Computed values

Pb2SnTiO6 in I4/m
functional: DFT-LDA
calculated energy gap: 2.16 eV

Si, (111) face, H-capped slab of thickness 15.8 Å
functional: AM05
calculated energy gap: 0.84 eV
lab value: bulk Si (crystalline, Fd-3m): band gap 1.1 eV

GaAlO3 in R-3, (0001) face, 17.9-Å-thick slab
functional: GGA-PBE
calculated energy gap: 3.53 eV
lab value: GaAlO3 (alloy, R-3c): band gap 6.45 eV (film, XPS energy-loss onset)

CaSn3Se4 in Pm-3m
functional: HSE03
calculated energy gap: 0.00 eV

Al8As7P in P3m1
functional: PBE+D3(BJ)
calculated energy gap: 1.73 eV

Sn2SeTe in C2/m
functional: HSE
remark: doubtful: the step to a band edge, which was taken from another method's bands, may not hold here
calculated energy gap: 0.00 eV

Sn7Ge in P-43m
functional: PBE+D3(BJ)
calculated energy gap: 0.00 eV

beta-Si3N4, (0001) face, 5.8-Å-thick slab
functional: vdW-DF-C09
calculated energy gap: 2.26 eV
lab value: bulk Si3N4 (amorphous): band gap 5.0 eV (298 K)

Mg2Hg2SeS3 in Fmm2
functional: GW (G0W0@PBE)
calculated energy gap: 1.68 eV

ThAg2 in P6/mmm
functional: r2SCAN+D3(BJ)
calculated energy gap: 0.00 eV

Co, (111) film, about 8 Å thick, with Pd for the outermost Co
functional: GGA-PBEsol
calculated energy gap: 0.00 eV

rock salt SrS in Fm-3m, (001) face, 17.9-Å-thick slab
functional: GGA-PBEsol
calculated energy gap: 2.28 eV
lab value: bulk SrS (face-centred cubic, Fm-3m): band gap 4.3 eV

CoNbO4 in C2/m
functional: HSE
calculated energy gap: 3.32 eV

Al2O3 in R3m, (11-20) face, 6.0-Å-thick slab
functional: GGA-PBEsol
calculated energy gap: 4.02 eV
lab value: bulk Al2O3 (R-3c): band gap 8.8 eV

SnGe3 in C2/m
functional: GGA-PBEsol
calculated energy gap: 0.00 eV

Cd2SSe in P3m1, (11-20) face, 4.2-Å-thick slab
functional: DFT-LDA
calculated energy gap: 2.28 eV